Crystal, Symmetry, Case, Theory, Remark, Result, experiment
orthorhombic CsHoZnTe₃, "Cmcm, No. 63", on the r2SCAN+rVV10 structure, HISS, 4f levels left out, calculated minimum direct band gap 2.37 eV, band gap 2.12 eV (approximate value)
scheelite-type calcium tungsten oxide, -, -, RPBE, -, total (electronic + ionic) dielectric constant 12.8, "static permittivity 10 (ceramic, microwave frequency, sintered 1150 C)"
hexagonal Mn₃Sn, "P6₃/mmc, No. 194", -, PBE, -, elastic modulus C33 217 GPa; elastic modulus C44 34.6 GPa; elastic modulus C66 66.7 GPa, "C33 165.3 GPa (hexagonal kagome, antiferromagnetic, single crystal, 300 K, resonant ultrasound spectroscopy), C44 52 GPa (hexagonal kagome, antiferromagnetic, single crystal, 300 K, resonant ultrasound spectroscopy), C66 50.8 GPa (hexagonal kagome, antiferromagnetic, single crystal, 300 K, resonant ultrasound spectroscopy)"
tetragonal CeCoIn₅, "P4/mmm, No. 123", -, AM05, -, elastic modulus C33 142 GPa; elastic modulus C44 43.6 GPa; elastic modulus C66 51.5 GPa, -
rock-salt potassium iodide, -, -, r²SCAN0, without LO-TO splitting, highest-frequency Γ mode without LO–TO splitting 100 1/cm, "KI (Fm-3m): highest zone-centre phonon 101 cm⁻¹ (film, far-infrared transmission)"
L12 TaRh₃, -, -, PBE0, -, volume 14.3 Å3/atom, volume 14.38 Å³/atom (diffraction)
olivine cadmium orthogermanate, -, -, PBE+D3, -, enthalpy of formation -1.40 eV atom⁻¹, -
ScRh3, Pm-3m, -, HSEsol, -, volume 14.2 Å3/atom, volume 14.83 Å³/atom (diffraction)
mullite-type Bi₂Fe₄O₉, -, -, "r²SCAN, corrected for spin-orbit coupling", -, enthalpy of formation -1.50 eV atom⁻¹, -
AlB2-type vanadium diboride, -, -, rev-vdW-DF2, -, effective isotropic shear modulus μ 244 GPa; isotropic modulus of elasticity E 571 GPa; aggregate Poisson's ratio 0.170; elastic modulus C11 687 GPa; elastic modulus C12 122 GPa; elastic modulus C13 129 GPa, Young's modulus 510 GPa
Ba2CuTeO6, C2/m, -, PBE+D3, -, calculated minimum direct band gap 0.85 eV, -
orthorhombic VOCl (vanadium(III) oxide chloride), "Pmmn, No. 59", -, SCAN, -, volume 16.7 Å3/atom, volume 16.44 Å³/atom (diffraction)